compound; space group; functional; volume [Å3/atom]; expt.
monoclinic Br3NbSe; P2/c, no. 13; r²SCAN+D4; 29.1; volume = 28.31 Å³/atom (293 K, diffraction)
EuPtGaSn; Cmc21; r²SCAN; 22.0; -
monoclinic MoOCl3 (molybdenum oxytrichloride); P21/c, no. 14; r²SCAN+rVV10; 22.8; -
triclinic Li10O7Zn2; P-1, no. 2; r²SCAN; 9.0; -
orthorhombic CaO6SrTc2; Pmn21, no. 31; r²SCAN; 12.0; -
Ca2Mn5Ga3; I4/mmm; r²SCAN; 19.2; -
triclinic Ca6I10Pt; P-1, no. 2; r²SCAN+rVV10; 38.2; -
monoclinic CuNbS3; P21/m, no. 11; r²SCAN+rVV10; 19.4; -
CsCuBr3; Pm-3m; r²SCAN; 28.4; CsCuBr3 (C2221): volume = 30.98 Å³/atom (diffraction)
trigonal BiTeI (bismuth telluroiodide); P3m1, no. 156; HSE06+D3; 35.6; -
tetragonal B2CCePt2; I4/mmm, no. 139; r²SCAN; 13.2; -
tetragonal Cs2CuF6Hg; I4/mmm, no. 139; r²SCAN; 17.7; -
cubic Ba2MoO6V; Fm-3m, no. 225; r²SCAN; 12.9; -
monoclinic AuCl5Rb4; C2/m, no. 12; r²SCAN+rVV10; 29.4; -
FeSc2O4(OH); P3m1; r²SCAN; 10.9; -
tetragonal K2PdBr4 (potassium tetrabromopalladate(II)); P4/mmm, no. 123; r²SCAN+rVV10; 32.6; volume = 33.79 Å³/atom (diffraction)
orthorhombic NO2 (nitrogen dioxide); Cmc21, no. 36; r²SCAN+D4; 13.2; NO2 (P21/c): volume = 13.54 Å³/atom (228 K, diffraction)
monoclinic MoNO3W; Pc, no. 7; r²SCAN; 11.4; -
CsNaMoO4; Pna21; r²SCANh; 21.2; -
cubic RbNbF6 (rubidium hexafluoroniobate); Fm-3m, no. 225; r²SCAN; 26.3; -
ScZrSiP; Cmcm; r²SCAN; 18.4; -
cubic EuHfO3; Pm-3m, no. 221; r²SCAN; 13.9; -
triclinic C5H2N3Cl; P1, no. 1; PBE+D3; 13.3; -
orthorhombic CsCu2Se4V; Pma2, no. 28; r²SCAN; 29.9; -